Simulation summary

ordered Hf₀.₇₅Zr₀.₂₅O₂ (P4̄m2), +1.6% equibiaxial strain in (110) by DFT (PBE) => calculated smallest direct gap 4.469 eV
Hf₂FeNaO₆ (Amm2) by DFT (PBEsol) (remark: not the ground state) => largest spin moment on one atom 3.895 μB
GaAl3As4 (P-3m1) by DFT-LDA => density of states within about 0.2 eV of the Fermi level 0.301 states/eV per atom
ordered PbS₀.₅Se₀.₅ (R3̄m) by DFT-LDA => formation energy -0.57 eV per atom
GeTi₃O₈ (P312), [0001] axis strained by -4.5%, remaining dimensions unchanged by rigid-ion Morse (force field) (remark: without LO-TO splitting) => highest zone-center phonon 1086 cm⁻¹
CsCl-type CsI (Pm-3m) by GW (G₀W₀@LDA) => calculated band gap 5.46 eV; vs lab value: band gap 6.2 eV
Ga₃InTe₂Se₂ (P3m1) by PBE+D3(BJ) => volume 28.4 Å³ per atom
Cr3GaO (Pm-3m), at 15 GPa by r2SCAN meta-GGA => lowest optical phonon at the zone centre (negative if imaginary) -94.20 cm⁻¹
ordered InP₀.₅As₀.₅ (P4̄m2) by DFT (PBE) (remark: doubtful) => elastic constant C44 33.79 GPa, Poisson's ratio (Hill average) 0.297, Vickers hardness (empirical estimate) 3.803 GPa, longitudinal speed of sound in a polycrystal 4.188 km/s, transverse speed of sound in a polycrystal 2.250 km/s, elastic Debye temperature 246.3 K
NiMnCoFe (Pmmm), in the unit cell of FeCoPtNi by PW91 => density of states within about 0.2 eV of the Fermi level 1.251 states/eV per atom, mean Fermi velocity 2.596 10⁵ m/s, spin polarisation near the Fermi level -43.22 %, largest spin moment on one atom 3.153 μB
SnZnO₂ (P4mm) by r2SCAN+rVV10 => calculated band gap 1.65 eV
ZrSi₂N₄ (P2₁/m) by MACE-MPA-0 (machine-learned potential) => volume 12.6 Å³ per atom
ordered NiGe₀.₅Si₀.₅ (Pmm2), [100] axis strained uniaxially by +2% by WC => volume 12.2 Å³ per atom
SnGe₂Si₃N₈ (Pm), -2.4% equibiaxial strain in (001) by DFT (PBEsol) => longest distance from N to its first shell of neighbours 2.020 Å, strain normal to the (001) plane 1.591 %
VNbCO (R3m) by DFT (PBE) => formation energy -1.21 eV per atom
ordered Si₀.₅Sn₀.₅ (I4̄m2) by optB88-vdW => formation energy 0.39 eV per atom
wurtzite CdTe (P6₃mc) by SevenNet-l3i5 (machine-learned potential) => volume 36.4 Å³ per atom; vs lab value: CdTe (F-43m): volume 34.01 Å³/atom (diffraction)
AuCo₃ (Pm3̄m) by DFT (PBEsol) => magnetic moment 1.27 μB per atom
ordered NiGe₀.₂₅Si₀.₇₅ (R3) by r2SCAN meta-GGA => density of states within about 0.2 eV of the Fermi level 0.331 states/eV per atom
AlGaPSb (R3m), -3% equibiaxial strain in (101̄0) by PET-OMat-S (machine-learned potential) => volume 24.1 Å³ per atom
ordered Mg₀.₇₅Zn₀.₂₅O (C2/m) by optB88-vdW => lowest optical phonon at the zone centre (negative if imaginary) 161.1 cm⁻¹
ordered CdS₀.₆Se₀.₄ (R3m), [0001] axis strained uniaxially by -0.75% by DFT (PBEsol) => lattice constant a 4.206 Å, lattice constant c 51.05 Å, density 5.200 g/cm³, mean distance to the nearest neighbour 2.551 Å, shortest distance from S to its first shell of neighbours 2.520 Å, longest distance from S to its first shell of neighbours 2.546 Å
MgPb₃S₄ (R3̄m) by DFT-LDA => formation energy -0.90 eV per atom
HgBaGeSe₄ (Ama2), shear strain of +3.6% between the [001] and [010] directions by r2SCAN meta-GGA => hole mass (harmonic mean over directions) 0.781 m_e, energy relative to the unstrained cell 2.575 meV/atom, shear stress 0.742 GPa
ordered Ta₀.₅Nb₀.₅W (F4̄3m) by WC => calculated band gap 0.00 eV
Pd₆GeSi₂ (P6̄), +1.5% equibiaxial strain in (0001) by DFT (PBE) => lattice constant a 6.723 Å, lattice constant c 3.411 Å, density 9.542 g/cm³, mean distance to the nearest neighbour 2.502 Å, shortest distance from Pd to its first shell of neighbours 2.450 Å, longest distance from Pd to its first shell of neighbours 2.950 Å
WCu₂S₂Se₂, two-dimensional crystal, biaxial in-plane strain ε = +0.8% by PW91 => hole mass (harmonic mean over directions) 0.524 m_e
AlGaIn₂O₆ (P6̄m2) by DFT (PBEsol) => electron effective mass 0.23 electron masses
Pb2ZnTe3 (P-3m1) by SevenNet-0 (machine-learned potential) => formation energy -0.35 eV per atom
AlTi (Pnma) by PW91 => volume 16.3 Å³ per atom
SnSi3 (Pm) by GFN1-xTB (tight binding) (remark: without LO-TO splitting) => highest zone-center phonon 502 cm⁻¹
2H delafossite InCuO₂, -0.8% equibiaxial strain in (112̄0) by PET-MAD-S 1.6+D3(BJ) (machine-learned potential) => lowest optical phonon at the zone centre (negative if imaginary) 30.08 cm⁻¹